Computed values

compound, space group, case, method, remark, result, experiment
GdAl3(BO3)4, R32, at 600 K, DFT (r2SCAN), -, lattice thermal conductivity 5.3 W/(m K); isotopically pure lattice thermal conductivity 5.3 W/(m K); lattice thermal conductivity in 100 nm grains 4.7 W/(m K); lattice thermal diffusivity 1.4 mm²/s; isochoric heat capacity 3.78 MJ/(m³ K); heat capacity weighted anharmonic linewidth percent of frequency 2.4, -
ThCr2Si2-type BaZn2P2, -, -, DFT (r2SCAN), without LO-TO splitting, highest zone-center phonon frequency 307 cm⁻¹, -
monoclinic Rb2Zn3O4, "C2/c, #15", -, DFT (r2SCAN), -, static dielectric constant 10, -
orthorhombic BaAg2SnSe4, "I222, #23", T/K = 300, r²SCAN+rVV10, -, lattice thermal conductivity 0.53 W/(m K); isotopically pure lattice thermal conductivity 0.53 W/(m K); lattice thermal conductivity in 100 nm grains 0.45 W/(m K); lattice thermal diffusivity 0.37 mm²/s; isochoric heat capacity 1.44 MJ/(m³ K); heat capacity weighted anharmonic linewidth percent of frequency 7.1, "thermal conductivity 0.5 W/(m K) (298 K, lattice part)"
cubic Fr2RbGdF6, "Fm-3m, #225", -, DFT (r2SCAN), has imaginary modes; without LO-TO splitting, highest zone-center phonon frequency 482 cm⁻¹, -
hexagonal NaNbSe2, "P6_3/mmc, #194", holes, HSE06 with spin–orbit coupling, -, Seebeck coefficient at 300 K (doping 1e+18 per cm³) 473 μV/K; Seebeck coefficient at 300 K (doping 1e+19 per cm³) 283 μV/K; Seebeck coefficient at 300 K (doping 1e+20 per cm³) 138 μV/K; Seebeck coefficient at 300 K (doping 1e+21 per cm³) 39 μV/K, -
triclinic CaCuF6, "P-1, #2", -, r²SCAN and HSE06, -, highest polar longitudinal frequency 695 cm-1, -
orthorhombic TiNiSi, "Pnma, #62", -, r²SCAN with spin–orbit coupling, "The undoped crystal's own electrons and holes change the coefficient by 10 μV/K or more up to 10²¹ per cm³ at 300 K, up to 10²¹ at 600 K and up to 10²¹ at 900 K, and the second set's often at heavier doping and lower temperature too. Those values, of which some even have their sign reversed, hang on the overlap, and on giving electrons and holes the same relaxation time. HSE06 gives these bands no gap", undoped Seebeck coefficient (300 K) -26 μV/K; undoped Seebeck coefficient (600 K) -30 μV/K; undoped Seebeck coefficient (900 K) -32 μV/K, -
rhombohedral B4C, -, -, DFT (r2SCAN), without LO-TO splitting, highest zone-center phonon frequency 1726 cm⁻¹, "B4C (alloy, R-3m): highest zone-centre phonon 1590 cm⁻¹ (infrared spectroscopy)"
cubic Ba4AgSb3O12, "Im-3m, #229", -, HSE06 with spin–orbit coupling, -, undoped Seebeck coefficient (900 K) -514 μV/K, -
cubic Cs2AgInCl6, -, n-type carriers, r²SCAN with spin–orbit coupling, -, highest power factor over relaxation time (300 K) 2.3 ×10¹⁰ W/(m K² s); highest power factor over relaxation time (600 K) 6.3 ×10¹⁰ W/(m K² s); highest power factor over relaxation time (900 K) 11 ×10¹⁰ W/(m K² s), -
GeO2, Pna21, at 600 K, DFT (r2SCAN), -, lattice thermal conductivity (a) 2.3 W/(m K); lattice thermal conductivity (b) 3.1 W/(m K); lattice thermal conductivity (c) 2.9 W/(m K), -
orthorhombic GaRhS3, "Pnma, #62", T/K = 300, DFT (r2SCAN), -, frequency below which heat is carried in 100 nm grains (50%) 84 cm-1; frequency below which heat is carried in 100 nm grains (90%) 151 cm-1, -
tetragonal Ca5Si3, "I4/mcm, #140", -, r²SCAN with spin–orbit coupling, "The undoped crystal's own electrons and holes change the coefficient by 10 μV/K or more up to 10²¹ per cm³ at 300 K, up to 10²¹ at 600 K and up to 10²¹ at 900 K, and the second set's often at heavier doping and lower temperature too. Those values, of which some even have their sign reversed, hang on the overlap, and on giving electrons and holes the same relaxation time. r2SCAN can close a real gap. HSE06 gives these bands no gap", undoped Seebeck coefficient with scattering by density of states (300 K) -88 μV/K; undoped Seebeck coefficient with scattering by density of states (600 K) -60 μV/K; undoped Seebeck coefficient with scattering by density of states (900 K) -58 μV/K, -
rhombohedral Ca6N2Te3, "R-3c, #167", -, r²SCAN+rVV10, -, isochoric specific heat at 298 K 0.384 J/(g K), -
tetragonal BaHo2PdO5, "P4/mbm, #127", -, DFT (r2SCAN), -, mean on site force constant (Ba) 98 N/m; mean on site force constant (Ho) 220 N/m; mean on site force constant (Pd) 406 N/m; mean on site force constant (O) 173 N/m, -